Computed values

Within r²SCAN+SOC, p-type carriers in C$_4$H$_{14}$Li$_2$O$_{12}$P$_4$ [C2/c] is found to have a Seebeck coefficient at 600 K and a carrier concentration of 1e+18 cm⁻³ of 777 μV/K, a Seebeck coefficient at 600 K and a carrier concentration of 1e+19 cm⁻³ of 579 μV/K, a Seebeck coefficient at 600 K and a carrier concentration of 1e+20 cm⁻³ of 381 μV/K and a Seebeck coefficient at 600 K and a carrier concentration of 1e+21 cm⁻³ of 189 μV/K. Within r²SCAN+U, MnVO$_4$ [Cmcm] (remark: has imaginary modes; without LO-TO splitting) is found to have an ω$_{max}$(Γ) of 906 1/cm. Experimentally, CsTbCdTe3 (Cmcm) has a volume of 37.03 Å³/atom (293 K, diffraction). Within r²SCAN+rVV10, CsTbCdTe$_3$ [Cmcm] is found to have a V/N of 37 Å^3/atom. Within HSE06+SOC, IrBiP [P2$_1$/c] is found to have a thermopower of the undoped material at 300 K assuming DOS-proportional scattering of -72 μV/K, a thermopower of the undoped material at 600 K assuming DOS-proportional scattering of -122 μV/K and a thermopower of the undoped material at 900 K assuming DOS-proportional scattering of -104 μV/K. Within r²SCAN, PdGaTeO$_6$ [C2/c] (at 300 K) is found to have a κ$_L$ along a of 14 W m⁻¹ K⁻¹, a κ$_{ph}$ ∥ b of 14 W m⁻¹ K⁻¹ and a lattice thermal conductivity along [001] of 11 W m⁻¹ K⁻¹. CsYMo$_2$O$_8$ [P2/c] was studied in r²SCAN, where its highest LO frequency of the IR-active modes equals 966 1/cm. Zn$_2$GeS$_4$ [I$\bar{4}$2m] was studied in r²SCAN (remark: without LO-TO splitting), where its ω$_{max}$(Γ) equals 392 1/cm. Within r²SCAN+rVV10, BiAs3Se6 [P21/m] is found to have a Bi-projected mean phonon frequency of 70 1/cm, an As-projected mean phonon frequency of 135 1/cm and a Se-projected mean phonon frequency of 127 1/cm. SrPd$_2$SnSi [P4/nmm] was studied in PBEsol+SOC, where its temperature coefficient of resistivity at 300 K equals 0.35 % per K, its specific electrical resistance at 77 K equals 6.2 micro-ohm cm, its electrical resistivity ρ at 300 K of a 8 nm wire oriented along the most favourable of the three axes equals 37 micro-ohm cm, its current-weighted MFP at 300 K equals 5.7 nm, its Drude relaxation time at 300 K equals 7.3 fs and its electronic thermal conductivity from the Wiedemann–Franz law at 300 K equals 24 W m⁻¹ K⁻¹. P-type carriers in InSbS [C2/m] was studied in r²SCAN+SOC (remark: The undoped crystal's own electrons and holes change the coefficient by 10 μV/K or more up to 10¹⁸ per cm³ at 900 K, and the second set's often at heavier doping and lower temperature too. Those values hang on the gap, and on giving electrons and holes the same relaxation time. r2SCAN usually makes a gap too narrow. HSE06 gives these bands a gap of 1.34 eV), where its max. power factor/τ (T = 300 K) equals 5.9 ×10¹⁰ W/(m K² s), its max. power factor/τ (T = 600 K) equals 15 ×10¹⁰ W/(m K² s) and its max. power factor/τ (T = 900 K) equals 26 ×10¹⁰ W/(m K² s). Within r²SCAN, BiTiNbO$_6$ [P1] is found to have a longitudinal piezoelectric e constant maximised over direction of 1.66 C/m2, a longitudinal d$_{max}$ of 11.2 pC/N, a largest shear piezoelectric modulus d of 12.1 pC/N, an abs(d$_h$) of 7.2 pC/N, a highest longitudinal piezoelectric coefficient g of 32.9 mV m/N and a highest thickness coupling coefficient k_t² of 4.5 %. Holes in Mo3Al8 [C2/m] was studied in r²SCAN+SOC (remark: The undoped crystal's own electrons and holes change the coefficient by 10 μV/K or more up to 10²⁰ per cm³ at 300 K, up to 10²¹ at 600 K and up to 10²¹ at 900 K, and the second set's often at heavier doping and lower temperature too. Those values, of which some even have their sign reversed, hang on the overlap, and on giving electrons and holes the same relaxation time. HSE06 gives these bands a gap of 0.18 eV), where its Seebeck coefficient at 300 K and a carrier concentration of 1e+18 cm⁻³ equals -22 μV/K, its Seebeck coefficient at 300 K and a carrier concentration of 1e+19 cm⁻³ equals -16 μV/K, its Seebeck coefficient at 300 K and a carrier concentration of 1e+20 cm⁻³ equals 32 μV/K and its Seebeck coefficient at 300 K and a carrier concentration of 1e+21 cm⁻³ equals 63 μV/K. cubic perovskite CsSrF$_3$ was studied in r²SCAN, where its ε(0) equals 24. In$_2$CrF$_5$ [P$\bar{1}$] was studied in r²SCAN+U+rVV10, where its single-axis rms displacement u$_{rms}$ (In, 0 K) equals 0.051 Å, its single-axis rms displacement u$_{rms}$ (Cr, 0 K) equals 0.042 Å and its single-axis rms displacement u$_{rms}$ (F, 0 K) equals 0.069 Å. Within r²SCAN+SOC, holes in C8H10CdK2N2 [C2/c] is found to have a max. power factor/τ (T = 300 K) of 6.4 ×10¹⁰ W/(m K² s), a max. power factor/τ (T = 600 K) of 8.8 ×10¹⁰ W/(m K² s) and a max. power factor/τ (T = 900 K) of 9.8 ×10¹⁰ W/(m K² s). Within HSE06+SOC, electrons in BaIrP [P213] is found to have a Seebeck coefficient at 600 K and a carrier concentration of 1e+18 cm⁻³ of 9 μV/K, a Seebeck coefficient at 600 K and a carrier concentration of 1e+19 cm⁻³ of 9 μV/K, a Seebeck coefficient at 600 K and a carrier concentration of 1e+20 cm⁻³ of 9 μV/K and a Seebeck coefficient at 600 K and a carrier concentration of 1e+21 cm⁻³ of 4 μV/K. Within r²SCAN+SOC, p-type carriers in VFeRuAl [F$\bar{4}$3m] (remark: The undoped crystal's own electrons and holes change the coefficient by 10 μV/K or more up to 10²⁰ per cm³ at 300 K, up to 10²¹ at 600 K and up to 10²¹ at 900 K, and the second set's often at heavier doping and lower temperature too. Those values, of which some even have their sign reversed, hang on the overlap, and on giving electrons and holes the same relaxation time. HSE06 gives these bands a gap of 0.71 eV) is found to have a Seebeck coefficient at 300 K and a carrier concentration of 1e+18 cm⁻³ of -3 μV/K, a Seebeck coefficient at 300 K and a carrier concentration of 1e+19 cm⁻³ of -2 μV/K, a Seebeck coefficient at 300 K and a carrier concentration of 1e+20 cm⁻³ of 7 μV/K and a Seebeck coefficient at 300 K and a carrier concentration of 1e+21 cm⁻³ of 41 μV/K. Within r²SCAN, Cd2Os(CN)6 [P-31m] is found to have a lattice vibrational free energy at 50 K of 101 meV atom⁻¹, a lattice vibrational free energy at 100 K of 99 meV atom⁻¹, a lattice vibrational free energy at 200 K of 88 meV atom⁻¹, a lattice vibrational free energy at 298 K of 70 meV atom⁻¹, a lattice vibrational free energy at 600 K of -18 meV atom⁻¹ and a lattice vibrational free energy at 1000 K of -184 meV atom⁻¹. Y$_2$O$_2$(CO$_3$) [Cmcm] was studied in r²SCAN (remark: without LO-TO splitting), where its ω$_{max}$(Γ) equals 1577 1/cm. CsLiBr2 [P4/nmm] was studied in r²SCAN+rVV10 (remark: without LO-TO splitting), where its ω$_{max}$(Γ) equals 359 1/cm. AgHg$_2$AlS$_4$ [I$\bar{4}$2m] was studied in HSE06+SOC, where its thermopower of the undoped material at 900 K assuming DOS-proportional scattering equals -797 μV/K. Sc$_5$AsS$_5$ [C2/m] was studied in r²SCAN, where its calculated band gap E$_g$ equals 0.0 eV. Within r²SCAN, La2OS2 [Cmc21] is found to have a mean on-site interatomic force constant (IFC) for La of 146 N/m, a mean on-site interatomic force constant (IFC) for O of 103 N/m and a mean on-site interatomic force constant (IFC) for S of 94 N/m. Electron transport in InP$_4$N$_7$ [Pmn2$_1$] was studied in r²SCAN+SOC, where its max. power factor/τ (T = 300 K) equals 22 ×10¹⁰ W/(m K² s), its max. power factor/τ (T = 600 K) equals 42 ×10¹⁰ W/(m K² s) and its max. power factor/τ (T = 900 K) equals 52 ×10¹⁰ W/(m K² s).